| Formula | Symmetry | Case | Method | Remark | Result | measured |
|---|---|---|---|---|---|---|
| rock-salt indium(III) nitride | - | - | PBE | - | volume per atom 13.0 Å^3/atom | InN (P63mc): volume = 15.39 Å³/atom (diffraction) |
| Ru2GeSi | P21, No. 4 | - | PBEsol | - | theoretical electronic band gap 0.15 eV | RuSi0.5Ge0.5 (alloy, P213): band gap = 0.2 eV (electrical transport) |
| NiSi (nickel monosilicide) | F-43m, No. 216 | pressure: 12 GPa | PBEsol | without LO-TO splitting | top zone-centre optical mode 436 cm⁻¹ | NiSi (Pnma): highest zone-centre phonon = 398 cm⁻¹ (film, Raman scattering at room temperature) |
| HfGeSi2O8 | Immm, No. 71 | - | HSE03 | - | theoretical lowest direct bandgap 4.203 eV | - |
| Zn2Cd5SSe6 | R3m, No. 160 | (10-10) in-plane biaxial strain of +4.5% | MACE-MPA-0 (machine-learned potential) | - | volume per atom 29.0 Å^3/atom | - |
| LaCuOSe | P4/nmm | +3% biaxial strain in the (001) plane | HSE03 | - | theoretical lowest direct bandgap 2.414 eV | unstrained LaCuOSe (P4/nmm): band gap = 2.8 eV (powder, diffuse reflectance absorption edge) |
| Ti2PbSrO6 | I-42m, No. 121 | - | WC | doubtful: it includes the strain energy of another functional's geometry | formation energy per atom -2.82 eV per atom | - |
| Al5P3As2 | R3m, No. 160 | - | PBEsol+D3(BJ) | - | electron band mass 0.31 m₀ | - |
| CuPdCoFe | Pmmm, No. 47 | (001) in-plane biaxial strain of +1.5% | LAK | - | density of states within about 0.2 eV of the Fermi energy 0.508 states/eV per atom; average electron speed at the Fermi level 4.175 10⁵ m/s; spin polarization near the Fermi level -59.61 %; largest atomic spin magnetic moment 3.270 μ_B | - |
| Hg5ZnP2BiAs | Amm2 | - | PET-MAD-S 1.6 (machine-learned potential) | without LO-TO splitting | top zone-centre optical mode 393 cm⁻¹ | - |
| C (carbon) | - | freestanding sheet, +0.5% in-plane uniaxial strain perpendicular to the shortest lattice vector | PBE | doubtful: the k-mesh, or the interpolation on it, may be too coarse | energy difference ΔE with respect to the unstrained lattice 0.129 meV/atom; in-plane uniaxial stress (+ tensile, − compressive) 1.227 N/m | - |
| wurtzite magnesium telluride | P63mc, No. 186 | - | GW (G₀W₀@LDA) | - | theoretical electronic band gap 3.43 eV | band gap = 3.49 eV (β, wurtzite, direct) |
| antiperovskite SnCa3O | - | +1.5% axial strain in the [001] direction | CHGNet 0.3.0+D3(BJ) (machine-learned potential) | - | energy difference ΔE with respect to the unstrained lattice 0.633 meV/atom; applied uniaxial stress (σ > 0 for tension) 0.652 GPa | - |
| Cr3NbO8 | Pm, No. 6 | - | PBE | - | ρ_calc 4.577 g/cc; mean nearest-neighbor separation 1.911 Å; a-axis lattice constant 4.816 Å; b 2.997 Å; c-axis lattice parameter 9.477 Å; lattice parameter β (conventional cell) 90.49 deg | - |
| Al3SbAs2 | Imm2, No. 44 | - | HSE06@PBE | - | theoretical lowest direct bandgap 1.664 eV | - |
| BiSbSe3 | - | freestanding sheet, -2% in-plane biaxial strain | PBEsol | - | mean nearest-neighbor separation 2.827 Å; thickness d from the bottommost to the topmost atom 7.061 Å; distance from selenium to the closest atom in its first coordination shell 2.770 Å; longest center-to-vertex distance in the Se coordination polyhedron 3.034 Å | - |
| Sn2CGe | R3m, No. 160 | (10-10) in-plane biaxial strain of -0.5% | PBE | - | volume per atom 22.8 Å^3/atom | - |
| AlYSc2O6 | R3, No. 146 | - | SevenNet-l3i5 (machine-learned potential) | - | elastic tensor component C44 77.31 GPa; ν_VRH 0.298; longitudinal wave speed cL in a polycrystal 7.802 km/s; polycrystalline shear wave velocity 4.188 km/s; θD from the mean sound velocity 615.2 K | - |
| Ti2W2S3Se5 | P3m1, No. 156 | - | vdW-DF-cx | - | volume per atom 20.0 Å^3/atom | - |
| TaNbB2 | P4/mmm, No. 123 | - | PET-MAD-S 1.6 (machine-learned potential) | - | bulk modulus B0 241 GPa | - |
| quartz (silicon dioxide) | P3221, No. 154 | - | B3LYP | - | theoretical lowest direct bandgap 8.081 eV | SiO2 (P42/mnm): optical gap = 8.75 eV (single crystal, 290 K, optical absorption threshold) |
| Mn2FePtNi12 | Pmmm | - | PBEsol | - | formation energy per atom -0.07 eV per atom | - |
| Mo2SSe3 | - | freestanding sheet, uniaxial ε = +1.6% along the shortest lattice translation | PBE | doubtful | E_vac − E_CBM 3.91 eV | - |
| Ni2Pd3Co | Amm2, No. 38 | (001) in-plane biaxial strain of +2% | MACE-MPA-0 (machine-learned potential) | - | energy difference ΔE with respect to the unstrained lattice 7.895 meV/atom; average of the two in-plane principal stresses (tension taken as positive) 4.603 GPa | - |
| PdNi5 | P-3m1, No. 164 | - | EAM (force field) | - | softest optical mode frequency at q = 0 (negative if unstable) 28.87 cm⁻¹ | - |
| AgNaO | I4/mmm, No. 139 | - | r2SCAN | - | theoretical lowest direct bandgap 1.686 eV | - |
| Al2ZnGeO6 | P-6m2, No. 187 | pressure: 3 GPa | LAK | - | density of states within about 0.2 eV of the Fermi energy 0.071 states/eV per atom | - |
| Sc3Ga2N5 | I4/mmm | +2% biaxial strain in the (100) plane | PET-MAD-S 1.6 (machine-learned potential) | - | volume per atom 10.9 Å^3/atom | - |
| Ga6In2Te3Se5 | P3m1, No. 156 | pressure: 0.5 GPa | PBE+D3(BJ) | - | volume per atom 27.2 Å^3/atom | - |
| Mg3SeTe2 | I-4m2, No. 119 | - | LDA | - | hole effective mass mh* harmonically averaged over directions 0.430 m₀; arithmetic mean of the Voigt and Reuss shear moduli 13.30 GPa; VRH-averaged elastic modulus E 36.11 GPa; elastic tensor component C11 64.87 GPa; elastic tensor component C12 27.40 GPa | - |
| AlGaNP | Pmm2, No. 25 | - | MACE-MPA-0 (machine-learned potential) | - | arithmetic mean of the Voigt and Reuss shear moduli 44.61 GPa; VRH-averaged elastic modulus E 116.6 GPa | - |
| Ge2Si5C5 | P3m1, No. 156 | - | r2SCAN+rVV10 | - | formation energy per atom 0.53 eV per atom | - |